First-principles data

We ran SevenNet-0 (machine-learned potential) on Ag5PS4 (space group Cmc21, orthorhombic) and found that its V/N is 22.7 A^3/atom.

We ran MACE-MPA-0 (machine-learned potential) on Sr2PdO3 (space group Immm) and found that its V/N is 15.6 A^3/atom. Experimentally, Sr2PdO3 (Immm) has a volume of 15.10 Å³/atom (diffraction).

We ran DFT (PBEsol) on ordered Ba0.5Sr0.5TiO3 (space group R3m, rhombohedral) and found that its V/N is 12.3 A^3/atom.

When ordered In0.4Al0.6As (space group R3m, rhombohedral) is calculated with MACE-MPA-0 (machine-learned potential), the V/N is 25.7 A^3/atom.

We ran PET-MAD-S 1.6 (machine-learned potential) on CaCuP (space group P63/mmc, hexagonal) and found that its V/N is 18.3 A^3/atom.

When ZnBi2Se4 (space group R-3m, rhombohedral) is calculated with PBE+D3(BJ), the V/N is 25.2 A^3/atom.

We ran DFT (PBEsol) on ordered Mg0.4Zn0.4Cd0.2O (space group Cm, monoclinic) and found that its V/N is 12.6 A^3/atom.

We ran DFT (PBEsol) on cubic gallium phosphide and found that its V/N is 20.1 A^3/atom. In experiments on it, the volume is 20.24 Å³/atom (diffraction).

We ran DFT-LDA on Ba2TiSnO6 (space group Fm-3m, cubic) and found that its V/N is 12.9 A^3/atom.

We ran PBE+D3(BJ) on TiS2 (space group P-3m1) and found that its V/N is 17.9 A^3/atom. In the lab, it shows a volume of 19.14 Å³/atom (diffraction).

When NiPt3Si4 (space group Pm) is calculated with AM05, the V/N is 14.1 A^3/atom.

When Cu5PdP2As2 (space group Fmm2, orthorhombic) is calculated with DFT (PBEsol), the V/N is 16.1 A^3/atom.

When scheelite-type zirconium silicate is calculated with SevenNet-0 (machine-learned potential), the V/N is 10.1 A^3/atom. Measurements on it find a volume of 10.09 Å³/atom (diffraction).

When Au4PbGe (space group I-4m2) is calculated with DFT (PBEsol), the V/N is 20.0 A^3/atom.

When tetragonal silver indium selenide is calculated with DFT (PBE), the V/N is 29.0 A^3/atom. Experiment gives it a volume of 27.00 Å³/atom (diffraction).

We ran MACE-MPA-0 (machine-learned potential) on InAl5 (space group C2/m, monoclinic) and found that its V/N is 18.1 A^3/atom.

When Al4In2As5P (space group Cm, monoclinic) is calculated with PET-OMat-S (machine-learned potential), the V/N is 24.8 A^3/atom.

We ran DFT (r2SCAN) on Mn2CoNiAl2Si2 (space group P-4m2, tetragonal) and found that its V/N is 11.0 A^3/atom.

We ran DFT-LDA on ordered Cd0.25Hg0.75S0.5Te0.5 (space group Cmm2, orthorhombic) and found that its V/N is 29.0 A^3/atom.

When orthorhombic platinum silicide (space group Pnma, orthorhombic) is calculated with PET-MAD-S 1.6 (machine-learned potential), the V/N is 15.2 A^3/atom. In the lab, it shows a volume of 14.95 Å³/atom (diffraction).

We ran DFT (PBE) on LaCuSbO (space group P4/nmm, tetragonal) and found that its V/N is 20.9 A^3/atom.

We ran DFT (PBEsol) on Ca2HfSnO6 (space group I4/m, tetragonal) and found that its V/N is 12.7 A^3/atom.

When HfTiSn2S8 (space group C2/m) is calculated with DFT (PBEsol), the V/N is 22.0 A^3/atom.

When Al6P2As3Sb (space group Cm) is calculated with DFT (r2SCAN), the V/N is 23.0 A^3/atom.

When ScTaAl2Si2 (space group C2, monoclinic) is calculated with DFT (PBE), the V/N is 16.6 A^3/atom.

We ran DFT (PBE) on ordered In0.25Al0.75As0.25P0.25Sb0.5 (space group Pmm2, orthorhombic) and found that its V/N is 27.4 A^3/atom.

We ran PET-OMat-S (machine-learned potential) on ZrMoP2 (space group Imm2, orthorhombic) and found that its V/N is 16.4 A^3/atom.

We ran DFT (PBEsol) on CoCuAl (space group F-43m, cubic) and found that its V/N is 13.7 A^3/atom.

When ordered Al1.5Ga0.5P0.5Sb0.5Bi (space group Cm, monoclinic) is calculated with DFT (PBEsol), the V/N is 27.8 A^3/atom.

We ran MACE-MPA-0+D3(BJ) (machine-learned potential) on ordered HfSi0.5Ge0.5O4 (space group Cm, monoclinic) and found that its V/N is 25.9 A^3/atom.

We ran SevenNet-0 (machine-learned potential) on WMo2Si6 (space group C222, orthorhombic) and found that its V/N is 13.6 A^3/atom.

When L11 PtCu (space group R-3m) is calculated with DFT (PBE), the V/N is 14.0 A^3/atom.